According to LDA, Mn2Sb2O5 (P-3m1) has a total magnetic moment per atom of 1.09 μB per atom. According to r²SCAN, CsRb2V2F9 (P63/mmc) has a total magnetic moment per atom of 0.29 μB per atom. At the LDA+U level, MgNiFe4O8 (R3m) (-2.4% biaxial strain in the (0001) plane) (remark: not the ground state) shows a total magnetic moment per atom of 1.57 μB per atom. Experimentally, MgNiFe4O8 (alloy, Fd-3m) has a saturation moment per atom of 0.2132 μB (nanostructure, 5 K, SQUID saturation magnetization). According to LDA+U, Cd4MnS5 (R3m) (biaxially strained by -2% in the (0001) plane) has a total magnetic moment per atom of 0.50 μB per atom. At the LDA level, O3-NaCrO2 (R-3m) (-3% uniaxial strain along [1-100], other dimensions held) (remark: not the ground state) shows a total magnetic moment per atom of 0.75 μB per atom. According to GGA-PBE, CoCuAl (P3m1) has a total magnetic moment per atom of 0.39 μB per atom. At the r²SCAN level, Fe2OSe (Cmmm) shows a total magnetic moment per atom of 0.00 μB per atom. At the PBE+U level, K2PdNi3O6 (C2/m) shows a total magnetic moment per atom of 0.17 μB per atom. At the r²SCAN level, MnGaAl3O7 (Cmme) shows a total magnetic moment per atom of 0.42 μB per atom. At the PBE+D2 level, Cr2Te3 (R-3) shows a total magnetic moment per atom of 1.21 μB per atom. Experimentally, Cr2Te3 (P-31c) has a net moment of 0.8 μB/atom (from magnetisation measurements). According to GGA-PBEsol, MnPtNi6 (Fm-3m) (under uniaxial strain of +2.25% in the [001] direction, other dimensions fixed) has a total magnetic moment per atom of 0.93 μB per atom. At the GGA-PBE level, Mn4N (tetramanganese nitride) (Pm-3m) (biaxially strained by +2.4% in the (111) plane) (remark: doubtful) shows a total magnetic moment per atom of 0.29 μB per atom. Experimentally, unstrained Mn4N (Pm-3m) has a saturation moment per atom of 0.2 μB. According to LDA, Mn3Ru3In2C2 (P4mm) (+3.6% shear, axes [001] and [110]) has a total magnetic moment per atom of 0.61 μB per atom. According to PBE+U, AgAlV3O8 (Cm) has a total magnetic moment per atom of 0.23 μB per atom. At the HSE03 level, BaFe2PbO6 (P4/mmm) (-2.4% biaxial strain in the (001) plane) shows a total magnetic moment per atom of 0.80 μB per atom. At the LDA level, Ta2CrC3 (Immm) (biaxially strained by +2% in the (001) plane) shows a total magnetic moment per atom of 0.29 μB per atom.